DFT results

NaInTe2 (R-3m); PBEsol; elastic modulus C$_{44}$ 17.56 GPa; ν$_{VRH}$ 0.267; polycrystalline longitudinal sound velocity 3.176 km s⁻¹; polycrystalline shear wave velocity 1.791 km s⁻¹; Debye temperature Θ$_D$ from the average sound velocity 191.6 K
TiAlSe (No. 129); MACE-MPA-0 (machine-learned potential); elastic modulus C$_{44}$ 62.01 GPa; ν$_{VRH}$ 0.249
LaAu$_2$InO$_4$ (No. 164); SevenNet-0 (machine-learned potential); elastic modulus C$_{44}$ 4.98 GPa; ν$_{VRH}$ 0.421
KNaCdSe$_2$ (No. 119); PET-OMAD-S (machine-learned potential); elastic modulus C$_{44}$ 0.70 GPa; ν$_{VRH}$ 0.375
HfFeIrTl (No. 216); PBEsol; elastic modulus C$_{44}$ 103.8 GPa; ν$_{VRH}$ 0.324; polycrystalline longitudinal sound velocity 4.329 km s⁻¹; polycrystalline shear wave velocity 2.209 km s⁻¹; Debye temperature Θ$_D$ from the average sound velocity 292.0 K
Zn$_2$Si (No. 225); vdW-DF2; elastic modulus C$_{44}$ 15.21 GPa; ν$_{VRH}$ 0.359; polycrystalline longitudinal sound velocity 3.642 km s⁻¹; polycrystalline shear wave velocity 1.706 km s⁻¹; Debye temperature Θ$_D$ from the average sound velocity 213.2 K
wurtzite GaN (P63mc); PET-OMAD-S (machine-learned potential); elastic modulus C$_{44}$ 87.39 GPa; ν$_{VRH}$ 0.263; empirical-model Hv 15.47 GPa; polycrystalline longitudinal sound velocity 7.224 km s⁻¹; polycrystalline shear wave velocity 4.095 km s⁻¹; Debye temperature Θ$_D$ from the average sound velocity 602.7 K [measured: C44 101 GPa (wurtzite), Poisson's ratio 0.255 (isotropic average of measured elastic constants), Knoop hardness 10.8 GPa (wurtzite, 300 K), longitudinal speed of sound 7.799 km/s (single crystal, average of measured single-crystal elastic constants), transverse speed of sound 4.444 km/s (single crystal, average of measured single-crystal elastic constants), Debye temperature 653 K (single crystal, from elastic constants, average of measured single-crystal elastic constants)]
BaS (P63/mmc); PET-OMAD-S (machine-learned potential); elastic modulus C$_{44}$ 24.74 GPa; ν$_{VRH}$ 0.284; polycrystalline longitudinal sound velocity 3.942 km s⁻¹; polycrystalline shear wave velocity 2.163 km s⁻¹; Debye temperature Θ$_D$ from the average sound velocity 227.8 K
Cd$_4$HgSeTe$_4$ (No. 160); PET-OMat-S (machine-learned potential); elastic modulus C$_{44}$ 12.04 GPa; ν$_{VRH}$ 0.328; polycrystalline longitudinal sound velocity 3.030 km s⁻¹; polycrystalline shear wave velocity 1.532 km s⁻¹; Debye temperature Θ$_D$ from the average sound velocity 156.2 K
Ta$_6$CN$_5$ (No. 162); PET-MAD-S 1.6 (machine-learned potential); elastic modulus C$_{44}$ 184.2 GPa; ν$_{VRH}$ 0.223; polycrystalline longitudinal sound velocity 5.801 km s⁻¹; polycrystalline shear wave velocity 3.463 km s⁻¹; Debye temperature Θ$_D$ from the average sound velocity 518.2 K
Ti$_3$GeN$_2$ (No. 194); PET-MAD-S 1.6 (machine-learned potential); elastic modulus C$_{44}$ 137.0 GPa; ν$_{VRH}$ 0.250; polycrystalline longitudinal sound velocity 7.584 km s⁻¹; polycrystalline shear wave velocity 4.379 km s⁻¹; Debye temperature Θ$_D$ from the average sound velocity 638.5 K
AuIrS2 (R-3m); PET-OMat-S (machine-learned potential); elastic modulus C$_{44}$ 19.00 GPa; ν$_{VRH}$ 0.359; polycrystalline longitudinal sound velocity 4.093 km s⁻¹; polycrystalline shear wave velocity 1.921 km s⁻¹; Debye temperature Θ$_D$ from the average sound velocity 238.6 K
LaScPS (No. 160); PET-OMAD-S (machine-learned potential); elastic modulus C$_{44}$ 68.96 GPa; ν$_{VRH}$ 0.284; polycrystalline longitudinal sound velocity 5.598 km s⁻¹; polycrystalline shear wave velocity 3.073 km s⁻¹; Debye temperature Θ$_D$ from the average sound velocity 367.1 K
LaZrPd$_2$ (No. 123); MACE-MPA-0 (machine-learned potential); elastic modulus C$_{44}$ 20.16 GPa; ν$_{VRH}$ 0.365; polycrystalline longitudinal sound velocity 3.516 km s⁻¹; polycrystalline shear wave velocity 1.619 km s⁻¹; Debye temperature Θ$_D$ from the average sound velocity 194.5 K
Cu6SnGe (P-6m2); SevenNet-0 (machine-learned potential); elastic modulus C$_{44}$ 20.80 GPa; ν$_{VRH}$ 0.416; polycrystalline longitudinal sound velocity 4.063 km s⁻¹; polycrystalline shear wave velocity 1.538 km s⁻¹; Debye temperature Θ$_D$ from the average sound velocity 217.3 K
ErLuO₈V₂ (I-4); PET-OMat-S (machine-learned potential); elastic modulus C$_{44}$ 55.98 GPa; ν$_{VRH}$ 0.322; polycrystalline longitudinal sound velocity 5.827 km s⁻¹; polycrystalline shear wave velocity 2.986 km s⁻¹; Debye temperature Θ$_D$ from the average sound velocity 438.2 K
BeCdSn$_2$Sb$_4$ (No. 121); MACE-MPA-0 (machine-learned potential); elastic modulus C$_{44}$ 21.53 GPa; highest Γ-point phonon frequency of the simulation cell 454.0 cm^-1; ν$_{VRH}$ 0.351; polycrystalline longitudinal sound velocity 3.514 km s⁻¹; polycrystalline shear wave velocity 1.683 km s⁻¹; Debye temperature Θ$_D$ from the average sound velocity 178.0 K
Rb$_2$Sn$_2$PSb (No. 156); MACE-MPA-0 (machine-learned potential); elastic modulus C$_{44}$ 14.39 GPa; ν$_{VRH}$ 0.268; polycrystalline longitudinal sound velocity 3.195 km s⁻¹; polycrystalline shear wave velocity 1.799 km s⁻¹; Debye temperature Θ$_D$ from the average sound velocity 182.6 K
Ba$_3$Bi$_2$ (No. 148); PET-OMat-S (machine-learned potential); elastic modulus C$_{44}$ 12.50 GPa; ν$_{VRH}$ 0.263; polycrystalline longitudinal sound velocity 2.586 km s⁻¹; polycrystalline shear wave velocity 1.467 km s⁻¹; Debye temperature Θ$_D$ from the average sound velocity 133.9 K
TiCoPtAl (No. 119); EAM (force field) (remark: doubtful: it relaxed to a cell whose proportions differ from the given one's by over 8%); elastic modulus C$_{44}$ 77.40 GPa; ν$_{VRH}$ 0.363; polycrystalline longitudinal sound velocity 5.149 km s⁻¹; polycrystalline shear wave velocity 2.385 km s⁻¹; Debye temperature Θ$_D$ from the average sound velocity 326.7 K
MnTlAl$_2$ (No. 139); PET-OMat-S (machine-learned potential) (remark: not the ground state); elastic modulus C$_{44}$ 11.73 GPa; ν$_{VRH}$ 0.181; polycrystalline longitudinal sound velocity 2.634 km s⁻¹; polycrystalline shear wave velocity 1.644 km s⁻¹; Debye temperature Θ$_D$ from the average sound velocity 208.9 K
ZrRh$_2$Li (No. 123); PET-OMat-S (machine-learned potential); elastic modulus C$_{44}$ 60.50 GPa; ν$_{VRH}$ 0.323; polycrystalline longitudinal sound velocity 5.073 km s⁻¹; polycrystalline shear wave velocity 2.596 km s⁻¹; Debye temperature Θ$_D$ from the average sound velocity 348.8 K
SrAu$_2$Cd (No. 166); SevenNet-0 (machine-learned potential); elastic modulus C$_{44}$ 15.50 GPa; ν$_{VRH}$ 0.370; polycrystalline longitudinal sound velocity 2.769 km s⁻¹; polycrystalline shear wave velocity 1.256 km s⁻¹; Debye temperature Θ$_D$ from the average sound velocity 142.4 K
AgTi$_4$ (No. 139); PET-OMat-S (machine-learned potential); elastic modulus C$_{44}$ 63.49 GPa; ν$_{VRH}$ 0.317; polycrystalline longitudinal sound velocity 5.146 km s⁻¹; polycrystalline shear wave velocity 2.666 km s⁻¹; Debye temperature Θ$_D$ from the average sound velocity 343.7 K
BaLaCuO4 (I4mm); MACE-MPA-0 (machine-learned potential); elastic modulus C$_{44}$ 52.81 GPa; ν$_{VRH}$ 0.280; polycrystalline longitudinal sound velocity 4.809 km s⁻¹; polycrystalline shear wave velocity 2.656 km s⁻¹; Debye temperature Θ$_D$ from the average sound velocity 360.1 K
Cs$_2$CdHgSb$_2$ (No. 187); PBEsol; elastic modulus C$_{44}$ 9.92 GPa; ν$_{VRH}$ 0.252; polycrystalline longitudinal sound velocity 2.676 km s⁻¹; polycrystalline shear wave velocity 1.542 km s⁻¹; Debye temperature Θ$_D$ from the average sound velocity 149.9 K
CsKRbBiF6 (R3); SevenNet-l3i5 (machine-learned potential); elastic modulus C$_{44}$ 11.87 GPa; highest Γ-point phonon frequency of the simulation cell 424.4 cm^-1; ν$_{VRH}$ 0.303; polycrystalline longitudinal sound velocity 3.037 km s⁻¹; polycrystalline shear wave velocity 1.614 km s⁻¹; Debye temperature Θ$_D$ from the average sound velocity 190.2 K
MgB$_2$GeO$_6$ (No. 148); PET-OMat-S (machine-learned potential); elastic modulus C$_{44}$ 66.94 GPa; ν$_{VRH}$ 0.229; polycrystalline longitudinal sound velocity 8.395 km s⁻¹; polycrystalline shear wave velocity 4.977 km s⁻¹; Debye temperature Θ$_D$ from the average sound velocity 788.3 K
In$_3$AlAs$_3$Sb (No. 160); vdW-DF2; elastic modulus C$_{44}$ 19.19 GPa; ν$_{VRH}$ 0.269; empirical-model Hv 3.065 GPa; polycrystalline longitudinal sound velocity 3.734 km s⁻¹; polycrystalline shear wave velocity 2.098 km s⁻¹; Debye temperature Θ$_D$ from the average sound velocity 218.2 K
Ti$_2$Ru$_4$RhAl$_3$ (No. 99); PET-OMat-S (machine-learned potential); elastic modulus C$_{44}$ 88.50 GPa; ν$_{VRH}$ 0.283; polycrystalline longitudinal sound velocity 6.380 km s⁻¹; polycrystalline shear wave velocity 3.507 km s⁻¹; Debye temperature Θ$_D$ from the average sound velocity 482.6 K
ZrNi$_6$Si$_4$ (No. 187); PET-OMat-S (machine-learned potential); elastic modulus C$_{44}$ 93.82 GPa; ν$_{VRH}$ 0.314; polycrystalline longitudinal sound velocity 6.484 km s⁻¹; polycrystalline shear wave velocity 3.377 km s⁻¹; Debye temperature Θ$_D$ from the average sound velocity 487.6 K
Y$_3$PdZn$_2$ (No. 123); MACE-MPA-0 (machine-learned potential); elastic modulus C$_{44}$ 35.42 GPa; ν$_{VRH}$ 0.286; polycrystalline longitudinal sound velocity 4.142 km s⁻¹; polycrystalline shear wave velocity 2.269 km s⁻¹; Debye temperature Θ$_D$ from the average sound velocity 266.8 K